Computed values

SrZrAs₂O₈ in #12 by PBE0+SOC -> computed energy band gap 6.24 eV
SrRhNi intermetallic in #74 by HSE06 -> V/N 17.7 Å^3/atom
Zr₆Cr₃Ir₂Au intermetallic in #65 by SevenNet-0 (machine-learned potential) -> ΔH_f -0.39 eV/atom
SrAg2PbCl6 in R-3, -1.5% uniaxial strain along [1-100] by r2SCAN -> computed minimum direct band gap 3.900 eV
hexagonal WSi2 in P6222, +1.6% uniaxial strain along [11-20], other dimensions held by SCAN -> total energy per atom referenced to zero strain 4.582 meV per atom, uniaxial normal stress (compression negative) 7.006 GPa
CaTaO3 in P4/mbm by r²SCAN+D3(BJ)-ATM -> ΔH_f -3.10 eV/atom
AgCuHgSiS4 in I-4 by TM -> average electron effective mass 0.14 m0
antiperovskite La₃AlN by r2SCAN -> DOS near E_F (about ±0.4 eV) 0.494 states/eV per atom, VRH shear modulus G 45.90 GPa, Hill-averaged Young's modulus 112.8 GPa, elastic stiffness constant C11 137.8 GPa, elastic stiffness constant C12 35.13 GPa, elastic stiffness constant C44 42.61 GPa
ordered Mg₀.₂Cd₀.₈S₀.₄Se₀.₆ in #44, (001) in-plane biaxial strain of -1.5% by r2SCAN -> V/N 26.6 Å^3/atom
LaCuOSe in #129 by MACE-MPA-0 (machine-learned potential) -> ΔH_f -2.10 eV/atom
ordered Mg₀.₂Cd₀.₈Te in #82 by PBEsol (remark: doubtful) -> mean electronic dielectric constant ε_∞ 8.008, average κ_L at 300 K 4.250 W m⁻¹ K⁻¹, in-plane (⊥ c) lattice thermal conductivity at 300 K 4.369 W m⁻¹ K⁻¹, lattice thermal conductivity κ_L along c at 300 K 4.011 W m⁻¹ K⁻¹, orientation-averaged phonon thermal conductivity at 300 K for isotopically pure material 4.306 W m⁻¹ K⁻¹, directionally averaged long-wavelength refractive index 2.830
RbO₂Cl in #15 by MACE-MPA-0 (machine-learned potential) (remark: doubtful: it relaxed to a cell whose proportions differ from the given one's by over 8%) -> lowest optical-branch frequency at the BZ center (negative for an imaginary mode) 40.21 cm^-1
Sn3GeS2Se6 in P3m1 by optPBE-vdW (remark: without LO-TO splitting) -> highest Γ-point phonon frequency 307 cm^-1
TaNi intermetallic in #129 by HSE06 (remark: without LO-TO splitting) -> highest Γ-point phonon frequency 233 cm^-1
gold indium selenide (AuInSe₂) in #166 by PET-OMAD-S (machine-learned potential) -> lowest optical-branch frequency at the BZ center (negative for an imaginary mode) 50.62 cm^-1
tantalum molybdenum vanadium carbide (Ta₂Mo₃VC₃) in #156 by PBEsol -> resistivity ρ at 300 K 25.8 micro-ohm cm
lanthanum platinum silicide (LaPtSi) in #43 by SCAN+rVV10 -> computed energy band gap 0.00 eV; vs experiment: LaPtSi (tI12, I41md): band gap = 0 eV (a metal, no gap)
ordered K₀.₅Na₀.₅MgSi₂O₅F in #12, ε_[100] = -4.5%, uniaxial by PBEsol -> V/N 11.9 Å^3/atom; vs experiment: unstrained K0.5Na0.5MgSi2O5F (C2/m): volume = 12.02 Å³/atom (diffraction)
Ca₃BeN₂O in #123 by HSE06 -> average electron effective mass 0.37 m0
MgBiO3 in R3 by MS0 -> ΔH_f -1.73 eV/atom
BaNbSbO₆ in #8 by PBEsol -> V/N 15.8 Å^3/atom
ordered Zn₀.₂₅Mg₀.₇₅S₀.₇₅Se₀.₂₅ in #160, +1.5% (112̄0) biaxial strain, out-of-plane dimension fixed by r²SCAN+D4 -> total energy per atom referenced to zero strain 4.408 meV per atom, mean in-plane normal stress in the tension-positive convention 2.034 GPa
gadolinium tin carbide (GdSnC) in #129 by PBEsol -> bulk modulus 49 GPa
NaZnCdAlSe₃S in #1 by HSE06 -> computed energy band gap 2.62 eV